Simulation summary

compound & space group & system & functional & remark & result & experimental value \\
\hline
LaY3Ag2 & P4/mmm & +2.4% uniaxial strain along [110] & r2SCAN+SOC & - & cell volume per atom 28.0 Å3/atom & - \\
LaAsO3 & R3m, no. 160 & - & DFT-r2SCAN & - & computed smallest valence-to-conduction band gap at the same k-point 4.586 eV & - \\
Co2AgCu3Al2 & R3m & - & DFT (LDA) & - & magnetic moment 0.06 Bohr magnetons per atom & - \\
MgHfNi4 & F-43m, no. 216 & biaxial ε_∥ = -2.4%, (001) plane & DFT-r2SCAN & - & cell volume per atom 12.6 Å3/atom & - \\
Zn3Sb2 & C2/m, no. 12 & biaxial ε_∥ = +2.4%, (010) plane & DFT-PBEsol & doubtful: the average over energy may be far from the value at the Fermi level itself, and can even change the other way & density of states within about 0.2 eV of the Fermi energy 0.044 states/eV per atom & - \\
ordered KTa0.75Nb0.25O3 & Im-3m, no. 229 & - & DFT-r2SCAN & - & m_e* 0.42 m_0 & - \\
Si2CO6 & C222, no. 21 & - & DFT-PBEsol & - & computed E_g 5.87 eV & - \\
Ru6AlSi & P4/mmm & - & DFT-r2SCAN & - & cell volume per atom 13.5 Å3/atom & - \\
FeCoPd6 & P4/mmm, no. 123 & - & DFT-r2SCAN & - & frequency of the lowest Γ-point optical mode (negative values denote imaginary frequencies) 89.13 cm⁻¹ & - \\
AuGaSe2 & P42/m, no. 84 & - & DFT-HSE06 & - & formation enthalpy -0.50 eV/atom & - \\
ordered PbZnS1.75Se0.25 & P3m1, no. 156 & - & r2SCANh & doubtful: so small a gap may close between the k-points & computed E_g 0.06 eV & - \\
Ga3Al2AsNP3 & C2221, no. 20 & biaxial ε_∥ = +0.5%, (001) plane & PET-MAD-S 1.6 (machine-learned potential) & - & E_strain 0.451 meV/atom; average in-plane normal stress (+ tensile, − compressive) 0.757 GPa & - \\
TiNb6Ge & Amm2, no. 38 & - & MACE-MPA-0 (machine-learned potential) & - & cell volume per atom 17.5 Å3/atom & - \\
BaAg2Pd & Cmcm, no. 63 & biaxial ε_∥ = -1.6%, (100) plane & DFT-r2SCAN & - & lattice parameter a 4.581 Å; lattice constant b 10.87 Å; unit cell dimension c 7.856 Å; ρ 7.805 g/cc; mean nearest-neighbour (NN) spacing 2.814 Å; shortest Pd nearest-neighbour distance 2.742 Å & - \\
TiNbRh6In4 & Cmmm, no. 65 & - & DFT-HSE06 & - & density of states within about 0.4 eV of the Fermi energy 0.391 states/eV per atom & - \\
PbCdZnSe3 & P3m1, no. 156 & - & GLLB-SC & - & harmonic mean of the directional hole effective masses 0.686 m_0 & - \\
CsMgZn3As3 & Pmm2, no. 25 & fixed CsCdZn3As3 cell & DFT-PBEsol & - & strong-absorption onset (α = 10 μm⁻¹) 1.876 eV; optical reflectivity at a wavelength of 589 nm 41.34 %; refractive index n (λ = 589 nm) 4.438; optical constant k at λ = 589 nm 0.828; refractive index n (λ = 193 nm) 0.896; optical constant k at λ = 193 nm 1.959 & - \\
WO3 & P-421m, no. 113 & ε = -2.4% along [001], all other strain components zero & DFT-HSE06 & doubtful & harmonic mean of the directional hole effective masses 1.602 m_0 & - \\
B19 MoRh & Pmma & - & WC & - & density of states within about 0.2 eV of the Fermi energy 0.796 states/eV per atom; average Fermi velocity 5.037 10⁵ m/s & - \\
As2Se3 & C2/m & - & HSE06+D3 & - & cell volume per atom 24.1 Å3/atom & volume = 23.13 Å³/atom (diffraction) \\
MnNiSeS & Pmm2, no. 25 & - & rev-vdW-DF2 & - & density of states within about 0.2 eV of the Fermi energy 0.561 states/eV per atom; average Fermi velocity 2.978 10⁵ m/s & - \\
MgLa2SnO6 & R-3, no. 148 & - & DFT-r2SCAN & - & formation enthalpy -3.12 eV/atom & - \\
Au4Sn & I4/m, no. 87 & - & AM05 & doubtful: it includes the strain energy of another functional's geometry & formation enthalpy -0.05 eV/atom & - \\
PtNi3Si2 & P-6m2 & - & DFT-r2SCAN & - & formation enthalpy -0.43 eV/atom & - \\